* LiC2S2 [C2/m]: LDA ΔEf -0.09 eV per atom
* Mn5Pd [P4/mmm]: PBEsol (remark: doubtful) N(E) within ~0.2 eV of EF 1.323 states/eV per atom, near-EF spin polarization 1.59 %, shear modulus (VRH average) 100.9 GPa, Hill-averaged Young's modulus 251.3 GPa, stiffness matrix element C11 355.0 GPa, stiffness matrix element C12 17.55 GPa
* SrRu2BGe2 [P4/mmm]: PET-OMAD-S (machine-learned potential) shear modulus (VRH average) 92.77 GPa, Hill-averaged Young's modulus 223.4 GPa, stiffness matrix element C11 334.1 GPa, stiffness matrix element C12 76.61 GPa, stiffness matrix element C13 39.15 GPa, stiffness matrix element C33 199.4 GPa
* NaIrF6 [R-3], +1.5% uniaxial strain along [1-100]: PBEsol (remark: without LO-TO splitting) highest phonon wavenumber at q = 0 (without LO–TO splitting) 660 1/cm
* antifluorite magnesium germanide: LDA average volume per atom 20.7 Å³ per atom
* Ca3MgCu2 [P4/mmm], +1% isotropic strain within the (100) plane: r2SCAN+D3(BJ) average volume per atom 24.6 Å³ per atom
* SnSi3Ge4 [P3m1], under 0.5 GPa pressure: r2SCAN average volume per atom 22.9 Å³ per atom
* Hf2OSe [P63/mmc]: SCAN (remark: doubtful: it includes the strain energy of another functional's geometry) ΔEf -1.61 eV per atom
* Cd2ZnSe3 [Imm2]: PBEsol average volume per atom 26.0 Å³ per atom
* Sr2SiS4 [Ama2]: DD-RSH-CAM computed bandgap energy 5.27 eV [experiment: Sr2SiS4 (monoclinic P21/m): band gap 4.35 eV (powder, diffuse reflectance)]
* NbPt3S8 [P-3m1]: r2SCAN+rVV10 density 6.592 g/cm3, mean nearest-neighbor separation 2.404 angstrom, unit-cell edge length a 7.052 angstrom, unit cell dimension c 5.467 angstrom, average nearest-neighbor distance at the 6-coordinate Pt site 2.400 angstrom
* Cu3AgSi2Se6 [P1]: HSE06 mean separation ⟨d⟩ between silver and its 4 closest neighbors 2.644 angstrom
* Sr4Mg2Sb3As [Cm]: PBEsol electron effective mass m* 0.30 m_0
* TiRhCu2 [I4/mmm]: LDA N(E) within ~0.2 eV of EF 0.395 states/eV per atom, mean magnitude of the group velocity on the Fermi surface 4.102 10⁵ m/s
* RbScTe2 [P63/mmc]: PET-OMAD-S (machine-learned potential) K0 32 GPa
* Ba2Ir2RhAuB4 [C222]: HSE06 N(E) within ~0.2 eV of EF 0.270 states/eV per atom, shear modulus (VRH average) 63.36 GPa, Hill-averaged Young's modulus 157.3 GPa, Poisson's ratio (Hill) 0.241, speed of sound (longitudinal, polycrystalline) 4.440 km s⁻¹, shear sound speed (polycrystalline) 2.593 km s⁻¹
* YCuOTe [P4/nmm]: HSE06 stiffness matrix element C33 107.8 GPa, stiffness matrix element C44 25.30 GPa, Poisson's ratio (Hill) 0.301, speed of sound (longitudinal, polycrystalline) 4.402 km s⁻¹, shear sound speed (polycrystalline) 2.350 km s⁻¹, θD^el 294.6 K
* Cu2HgGeS2Te2 [C2], +1% isotropic strain within the (010) plane: HSE06 average volume per atom 24.4 Å³ per atom
* TaRh [P21/m]: SCAN+rVV10 N(E) within ~0.2 eV of EF 0.607 states/eV per atom, mean magnitude of the group velocity on the Fermi surface 4.876 10⁵ m/s
* Mg2SnSiN4 [I-42m], under 4 GPa pressure: TASK computed bandgap energy 2.58 eV
* Ti2HfSn [Cmcm]: r2SCAN resistivity ρ at 300 K 49.1 μΩ cm
* CrB-type yttrium monosilicide, uniaxial strain ε = +1.6% along [100]: r2SCAN unit-cell edge length a 4.355 angstrom, unit-cell edge length b 10.54 angstrom, unit cell dimension c 3.820 angstrom, density 4.434 g/cm3, mean nearest-neighbor separation 2.733 angstrom, d_min(Si–first shell) 2.491 angstrom [experiment: YSi (Cmcm): a = 4.251, b = 10.526, c = 3.826 Å (on the paper's own axes); unstrained YSi (Cmcm): density 4.53 g/cm³ (X-ray)]
* CsKLiInCl6 [P3m1]: PBEsol+D3 directionally averaged hole effective mass (harmonic mean) 1.782 m_0
* ScBa2TaO6 [Amm2], cell parameters taken from ScPb2TaO6: PBEsol computed bandgap energy 1.50 eV [experiment: unstrained ScBa2TaO6 (Fm-3m): band gap 4.66 eV (powder, diffuse reflectance)]